DFT results

* brownmillerite-type Sr₂In₂O₅, (2 1 1) surface: band alignment in G0W0 (on r2SCAN's bands) (remark: from the mean of two unlike faces) G0W0 ionization potential 5.63 eV, G0W0 electron affinity 2.75 eV
* Ti₃SnC₂ MAX phase in P6₃/mmc: r2SCAN+rVV10 heat of formation -0.93 eV/atom
* inverse spinel MgAl₂O₄ in P4₁22, (1 1 0) surface: r²SCAN (remark: may be polar) specific surface energy 2.79 J m-2; vs experiment: MgAl2O4 (spinel, Fd-3m): mean surface energy = 1.8 J/m² (surface enthalpy, derived indirectly, oxide melt solution calorimetry)
* Ag2GaAlS4 in I-4: r2SCANh calculated E_g^dir 2.73 eV, density 4.29 g/cm³, energy relative to the most stable decomposition products 1 meV per atom
* tantalum niobium carbide Ta₄Nb₂C₅ in C2/m, V_Ta⁰, Ta-rich regime: r²SCAN formation energy 3.63 eV
* Nb₂O₂F₃ in C2/c, (1 0 0) surface: BEEF-vdW, on RPBE's structures E_ads(H) from BEEF-vdW 0.46 eV
* Be₂SnSiP₄ in I4̄: HSE calculated E_g^dir 1.91 eV, calculated band-gap energy (incl. SOC) 1.60 eV
* chromium aluminum bismuth antimonide CrAl₃₁Bi₁₆Sb₁₆ in C2: r2SCAN+rVV10 heat of formation -0.08 eV/atom
* Cd2Si2AsP3 in C2: the study of doping limits (r2SCAN, against HSE06's band edges) upper limit of the Fermi level under n-type doping, measured down from the CBM 0.01 eV, p-type dopability limit above the valence band edge -0.04 eV
* niobium carbide Nb₂C in P3̄m1, isolated Ge impurity: r²SCAN E_sol(Ge_C) 2.29 eV, solution energy of Ge on the C site at saturation 3.82 eV, Ge_C defect relaxation volume ΔV_rel 12.0 Å3
* In3TeS3 in I-43m, (100) surface: learned potential, on a structure that it relaxed and DFT didn't machine-learning force field (MLFF) adsorption energy ΔE_ads of H at a geometry relaxed only with the MLFF 1.18 eV, OH adsorption energy from a machine learning potential (structure relaxed with that potential, not DFT) 1.17 eV, E_ads(H) − E_ads(OH) (ML potential energies and geometry, not DFT-relaxed) 0.01 eV
* lanthanum copper tungsten oxide LaCuW₂O₈ in P1̄: r²SCAN G 38 GPa, Young's modulus E 101 GPa
* Ba₂Sb₂O₇ in Imma: HSE calculated E_g^dir 3.28 eV, calculated band-gap energy (incl. SOC) 2.94 eV, density 6.47 g/cm³, energy relative to the most stable decomposition products 35 meV per atom
* delafossite YCuO₂ in R3̄m: r²SCAN calculated bandgap 2.92 eV; vs experiment: YCuO2 (phase not stated): optical gap = 3.5 eV
* spinel Ho₂CdS₄: r²SCAN (remark: 4f levels left out) calculated bandgap 1.54 eV
* HgZn3Se4 in Pmn21, Cu on Zn's site: the study of a defect (r2SCAN+rVV10, against HSE06's band edges, with one trapped carrier's self-interaction removed) defect formation energy (DFE) with E_F at the center of the band gap, under defect-favoring growth conditions 0.25 eV, defect formation energy at mid-gap on the lowest-energy site under the most favorable growth conditions 0.24 eV
* Ca4MgAl2Si3O14 in P1, site: Ca1: r2SCAN+U ΔSCF, scaled to measurement energy of the first 4f→5d absorption band of Ce³⁺ 3.46 eV, Ce³⁺ 5d–4f emission energy 3.13 eV
* Sc-Co-Sn compound ScCoSn in Pnma: r²SCAN heat of formation -0.45 eV/atom
* calcium gallium oxide Ca₅Ga₆O₁₄ in Cmc2₁, Fᵢ: r2SCAN, against HSE06's band edges energy of the defect's acceptor level (E_VBM = 0) 2.03 eV, deepest defect energy level (above the VBM or below the CBM, whichever is closer) 2.03 eV
* gadolinium yttrium oxide Gd₃YO₆ in R3̄: r2SCAN+rVV10 density 7.06 g/cm³, energy relative to the most stable decomposition products 15 meV per atom, E_coh 7.23 eV/atom
* lanthanum cobalt germanide LaCo₂Ge₂ in I4/mmm: r²SCAN v_F (rms) 3.14 10⁵ m/s, plasma frequency for light polarized along a 2.85 eV, plasma frequency along the b axis 2.85 eV, Drude plasma frequency for E ∥ c 3.53 eV
* BaIn2O4 in P6322: HSE calculated E_g^dir 2.82 eV, calculated band-gap energy (incl. SOC) 2.80 eV; vs experiment: BaIn2O4 (monoclinic, P21/c): band gap = 2.8 eV (powder, diffuse reflectance)
* Al2SnO4 in Ama2: HSEsol cell volume per atom 13.7 Å³/atom
* 3C-SiC in F4̄3m, Ni_Si: the study of a defect (r2SCAN, against HSE06's band edges) defect formation energy (DFE) with E_F at the center of the band gap, under defect-favoring growth conditions 4.30 eV